compound  lab value  method  formation energy per atom [eV/atom]
C14 Al2Zr  formation enthalpy -168.9 kJ/mol, or -0.5835 eV/atom (C14 Laves, MgZn2 type (hP12), 298 K, solution calorimetry in liquid Al)  r2SCAN  -0.61